Simulation summary

MnCo(11-20) surface (No. 187), 7.3 Å thin film; SevenNet-l3i5 (machine-learned potential); γ_surf 3.05 J m⁻²
θ-aluminum(III) oxide, Zr_{Al} (4-fold site), 1/12 substitution; DFT-PBE; a 11.93 Å; b-axis lattice constant 2.948 Å; c-axis lattice parameter 5.870 Å; doped-site bond distance d_avg, averaged over the 4 nearest neighbours 2.052 Å; change in cell volume per atom 3.283 %
Ba2TiSnO6 (No. 225); HSEsol; computed largest gap near EF 4.545 eV; computed electronic gap between occupied and empty levels 4.545 eV
WMoS4 (No. 187), Nb_{Mo}, 1/4 substitution; PET-OMat-S (machine-learned potential) (remark: doubtful: it includes the strain energy of another functional's geometry); substitution energy -0.41 eV
L12 Fe3Ni; DFT-PBEsol; magnetic moment per atom 1.55 μB per atom
2H-lanthanum(II) bromide (No. 194); PBE+D3(BJ); atomic volume 32.8 A^3/atom [observed: volume 33.71 Å³/atom (diffraction)]
CdZnS2 (P3m1), Mg substituting for Zn, 1 in 9; DFT (LDA); computed largest gap near EF 1.181 eV; computed electronic gap between occupied and empty levels 1.181 eV
WSeTe (P63mc), sheet, 3 layers; HSE03; computed band gap Eg 0.23 eV
sudburyite (palladium monoantimonide) (No. 194); DFT-PBEsol; atomic volume 20.2 A^3/atom [observed: volume 20.10 Å³/atom (diffraction)]
Ga2AlAs3 (P3m1), neutral Ga-on-As antisite (next to 1 Al and 3 Ga), 54-atom cell; DFT-r2SCAN (remark: doubtful); net spin magnetisation per cell 0.500 Bohr magnetons; largest atomic spin magnetic moment 0.075 Bohr magnetons
TaNbC (No. 156), neutral Ta_{i}, 27-atom supercell, referenced to the pure elements; DFT-PBE (remark: doubtful: it includes the strain energy of another functional's geometry); ΔEf 8.83 eV
Na2ZnSnO4(010) surface (No. 12), 4.7 Å thin film; DFT-PBEsol; valence band maximum below the vacuum level 4.16 eV